DFT results

Within DFT-LDA, hexagonal ZrAgCu [#187] is found to have a volume of 15.8 Å³/atom. Within SCAN+rVV10, cubic Ba2InTaO6 [#225] is found to have a volume of 14.2 Å³/atom. Within PET-OMAD-S (machine-learned potential), rhombohedral Ga2Al2As3Bi [#160] is found to have a volume of 24.8 Å³/atom. Sn3S2Se4 [P-3m1] was studied in PET-OMAD-S+D3(BJ) (machine-learned potential) (remark: doubtful: it relaxed to a cell whose proportions differ from the given one's by over 8%), where its volume equals 22.6 Å³/atom. tetragonal Mg2ZrPt3 [#123] was studied in mBEEF, where its volume equals 16.0 Å³/atom. tetragonal RuCoNiAl3 [#99] (-2% biaxial strain in the (110) plane) was studied in r2SCAN meta-GGA, where its volume equals 11.8 Å³/atom. Within DFT (PBEsol), orthorhombic Pb4GeSn3 [#35] (+1.2% uniaxial strain along [001]) is found to have a volume of 36.5 Å³/atom. Within DFT (PBEsol), trigonal NiPtSb2 [#164] is found to have a volume of 18.7 Å³/atom. Within AM05, rhombohedral BaRhAl2 [#166] is found to have a volume of 24.0 Å³/atom. orthorhombic Sc2HfN2 [#71] was studied in mBEEF, where its volume equals 13.9 Å³/atom. Within HSE12s, cubic Ta3In [#223] is found to have a volume of 18.6 Å³/atom. Within DFT (PBEsol), monoclinic Zn2Si2PAs3 [#5] (+3% biaxial strain in the (001) plane) is found to have a volume of 21.4 Å³/atom. Within HISS, Zr2CAs [P63/mmc] is found to have a volume of 16.2 Å³/atom. Within GFN1-xTB (tight binding), cubic In4AsP3 [#221] is found to have a volume of 19.8 Å³/atom. Within DFT (PBEsol), CdHgSTe [R3m] is found to have a volume of 29.4 Å³/atom. Measurements on K3Cu3P2 (R-3m) find a volume of 23.53 Å³/atom (diffraction). K3Cu3P2 [R-3m] was studied in DFT-LDA, where its volume equals 21.2 Å³/atom. Experiment gives TaIrSi (Pnma) a volume of 14.64 Å³/atom (diffraction). TaIrSi [F-43m] was studied in DFT (PBEsol), where its volume equals 17.1 Å³/atom. Ru2CuAl3 [P4/mmm] was studied in DFT-LDA, where its volume equals 12.8 Å³/atom. tetragonal Rh5Zn [#123] was studied in r2SCAN meta-GGA, where its volume equals 13.6 Å³/atom. Within DFT-LDA, rhombohedral Mg3CdTeS3 [#160] (+0.5% uniaxial strain along [11-20]) is found to have a volume of 25.2 Å³/atom. Within DFT-LDA, tetragonal Cu2ZnGeTe4 [#82] (-1.5% biaxial strain in the (001) plane) is found to have a volume of 25.9 Å³/atom. gamma-InSe [#160] was studied in r2SCAN+D4, where its volume equals 29.8 Å³/atom. In experiments on unstrained HfO2 (P21/c), the volume is 11.53 Å³/atom (diffraction). Within r2SCAN meta-GGA, monoclinic HfO2 [#14] (-1.2% uniaxial strain along [100]) is found to have a volume of 11.3 Å³/atom. Within DFT (PBEsol), tetragonal NaMg2AlSe4 [#121] is found to have a volume of 26.1 Å³/atom. tetragonal SrCuSn [#129] was studied in HISS+SOC, where its volume equals 26.2 Å³/atom. Within DFT (PBEsol), Zn2STe [R3m] is found to have a volume of 23.4 Å³/atom. monoclinic RbHS [#11] was studied in r2SCAN meta-GGA, where its volume equals 26.6 Å³/atom. In experiments on Nb3Rh (Pm-3n), the volume is 16.73 Å³/atom (diffraction). Within optB88-vdW, A15 Nb3Rh is found to have a volume of 17.1 Å³/atom. Within N12, monoclinic Ti6TaMoGe4 [#12] is found to have a volume of 15.3 Å³/atom. Within DFT (PBEsol), tetragonal Ru5GeSi4 [#123] is found to have a volume of 12.5 Å³/atom. Within PET-OMat-S (machine-learned potential), tetragonal LiY2AuO2Te2 [#115] (+2.4% uniaxial strain along [100]) is found to have a volume of 20.4 Å³/atom. InGaAl2P2Sb2 [Pm] was studied in PET-MAD-S 1.6 (machine-learned potential), where its volume equals 25.9 Å³/atom.